{"compound": "B2 CoFe", "space_group": "Pm-3m", "method": "r2SCAN", "atomic volume [Å3/atom]": 11, "experiment": "volume = 11.66 Å³/atom (diffraction)"}
{"compound": "Hf1 O4 Zr1", "space_group": "C2/m", "method": "PBEsol", "remark": "doubtful: it includes the strain energy of another functional's geometry", "ΔE_f [eV per atom]": -3.5}
{"compound": "Al6 Nb1 W1", "space_group": "P4/mmm", "method": "PET-OMat-S (machine-learned potential)", "atomic volume [Å3/atom]": 16}
{"compound": "GeSi3C3Sn", "space_group": "P3m1", "system": "+1.5% biaxial strain in the (10-10) plane, other dimensions held", "method": "GFN1-xTB (tight binding)", "electronic density of states near the Fermi level (within about 0.2 eV) [states/eV per atom]": 0.129, "energy relative to the unstrained structure [meV atom⁻¹]": 6.658, "average of the two in-plane principal stresses (tension taken as positive) [GPa]": 4.922}
{"compound": "As1 Nb3 P2", "space_group": "Cm", "system": "+2.25% biaxial strain in the (001) plane, other dimensions held", "method": "PBE", "nearest-neighbor distance averaged over all atoms [Å]": 2.583, "shortest P nearest-neighbour distance [Å]": 2.544, "first-shell P bond distance (max.) [Å]": 2.617}
{"compound": "C40 MoSi2", "system": "+3% biaxial strain in the (0001) plane", "method": "PBE", "remark": "doubtful: the gap is so narrow that the bands may be crossed or inverted", "calculated energy gap [eV]": 0.1}
{"compound": "C1 Ni3", "space_group": "Pnma", "method": "LDA", "remark": "doubtful", "electronic density of states near the Fermi level (within about 0.4 eV) [states/eV per atom]": 0.584}
{"compound": "SnSiO4", "space_group": "Cmmm", "system": "on the lattice of TiSiO4", "method": "GW (G0W0@PBEsol)", "calculated energy gap [eV]": 5.0}
{"compound": "Cd1 O2 Sn1", "space_group": "P4mm", "system": "at 4 GPa", "method": "PBEsol", "calculated energy gap [eV]": 0.3}
{"compound": "Bi2Sb4SeTe8", "space_group": "Cm", "system": "+1.5% biaxial strain in the (100) plane", "method": "PBE+D3(BJ)", "remark": "doubtful: the gap is so narrow that the bands may be crossed or inverted", "calculated minimum direct band gap [eV]": 0.138}
{"compound": "Mg2 Pb1", "space_group": "Fm-3m", "method": "PBE", "atomic volume [Å3/atom]": 29, "experiment": "volume = 26.62 Å³/atom (diffraction)"}
{"compound": "H1 Li1 O6 Ta2", "space_group": "R3", "system": "at 20 GPa", "method": "r2SCAN", "atomic volume [Å3/atom]": 9}
{"compound": "Ba2 Hf1 O6 Ru1", "space_group": "P4/mmm", "system": "-1.6% biaxial strain in the (001) plane", "method": "r2SCAN", "remark": "not the ground state", "net magnetic moment μ [μ_B/atom]": 0.2}
{"compound": "As1 Nb4 P3", "space_group": "C2", "system": "-1.2% uniaxial strain along [010]", "method": "PBE", "energy relative to the unstrained structure [meV atom⁻¹]": 1.505, "σ_uniaxial (tensile > 0) [GPa]": -2.420}
{"compound": "L12 Pt3Ga", "space_group": "Pm-3m", "system": "+1.5% uniaxial strain along [111]", "method": "PBEsol", "electronic density of states near the Fermi level (within about 0.2 eV) [states/eV per atom]": 0.634, "⟨v_F⟩ [10⁵ m/s]": 3.512, "energy relative to the unstrained structure [meV atom⁻¹]": 2.960, "σ_uniaxial (tensile > 0) [GPa]": 4.274}
{"compound": "CsCrCl3", "space_group": "C2/m", "method": "PBE", "remark": "not the ground state", "net magnetic moment μ [μ_B/atom]": 0.8}
{"compound": "Al1 Cu2 O4 Sc1", "space_group": "P-3m1", "method": "SevenNet-l3i5+D3(BJ) (machine-learned potential)", "atomic volume [Å3/atom]": 11}
{"compound": "Se3 Ta1 Te1 W1", "space_group": "P3m1", "system": "+2.4% biaxial strain in the (0001) plane", "method": "r2SCAN", "electronic density of states near the Fermi level (within about 0.2 eV) [states/eV per atom]": 0.454}
{"compound": "C2 Ta1 Zr1", "space_group": "R-3m", "system": "+3.6% shear strain between [0001] and [1-100]", "method": "PBEsol", "electronic density of states near the Fermi level (within about 0.2 eV) [states/eV per atom]": 0.292, "⟨v_F⟩ [10⁵ m/s]": 7.091}
{"compound": "Ag3 C1 Y1", "space_group": "Pm-3m", "method": "MACE-MPA-0 (machine-learned potential)", "frequency of the lowest Γ-point optical mode (negative values denote imaginary frequencies) [1/cm]": -97.04}
{"compound": "Ba2 O6 Ti1 Zr1", "space_group": "P4/mmm", "system": "-2.4% biaxial strain in the (001) plane", "method": "PBE", "electron effective mass [m_e]": 0.55}
{"compound": "Ti4PtSi3", "space_group": "Pm", "method": "SevenNet-l3i5 (machine-learned potential)", "frequency of the lowest Γ-point optical mode (negative values denote imaginary frequencies) [1/cm]": 93.33}
{"compound": "Cd1 Mg4 O5", "space_group": "Cm", "method": "PET-OMat-S (machine-learned potential)", "remark": "without LO-TO splitting", "highest Γ-point phonon frequency [1/cm]": 570}
{"compound": "Pt1 S4 W1", "space_group": "P2/m", "system": "at 0.5 GPa", "method": "r2SCAN+rVV10", "calculated energy gap [eV]": 0.0}
{"compound": "NbVN2", "space_group": "P3m1", "method": "PBEsol", "a-axis length [Å]": 3.073, "unit-cell edge length c [Å]": 5.684, "ρ_calc [g/cm³]": 6.141, "nearest-neighbor distance averaged over all atoms [Å]": 1.896}
{"compound": "Ge8 Si7 Sn1", "space_group": "P-4m2", "system": "+1.5% shear strain between [001] and [100]", "method": "GFN1-xTB (tight binding)", "energy relative to the unstrained structure [meV atom⁻¹]": 0.702, "shearing stress [GPa]": 0.637}
{"compound": "InAlAs2", "space_group": "P-3m1", "method": "PBEsol", "atomic volume [Å3/atom]": 20}
{"compound": "As1 Nb1 P3 W1", "space_group": "Cm", "method": "PET-OMAD-S (machine-learned potential)", "polycrystalline shear modulus in the Voigt-Reuss-Hill approximation [GPa]": 98.95, "Young's modulus E in the Hill approximation [GPa]": 246.6, "Voigt-Reuss-Hill Poisson ratio ν_VRH": 0.246, "polycrystalline longitudinal elastic wave velocity v_l [km s⁻¹]": 6.094, "S-wave velocity of the polycrystalline material [km s⁻¹]": 3.537, "θ_D from elastic constants [K]": 468.1}
{"compound": "Cu1 O4 S1", "space_group": "I-4", "method": "PBE", "largest local magnetic moment (spin contribution) [μ_B]": 0.625, "experiment": "Cu1 O4 S1 (Cu1 O4 S1 type, Pnma): ordered moment = 0.8 μB (for Cu, neutron diffraction)"}
{"compound": "LiMgNdHg", "space_group": "F-43m", "method": "MS2", "remark": "not the ground state", "atomic volume [Å3/atom]": 24}
{"compound": "Nb1 O4 Y1", "space_group": "P21/c", "system": "-1% biaxial strain in the (100) plane", "method": "PBEsol", "atomic volume [Å3/atom]": 13, "experiment": "unstrained Nb1 O4 Y1 (C2/c): volume = 12.22 Å³/atom (diffraction)"}
{"compound": "S1 Se2 Te1 Zr2", "space_group": "P3m1", "method": "rev-vdW-DF2", "electronic density of states near the Fermi level (within about 0.4 eV) [states/eV per atom]": 0.476}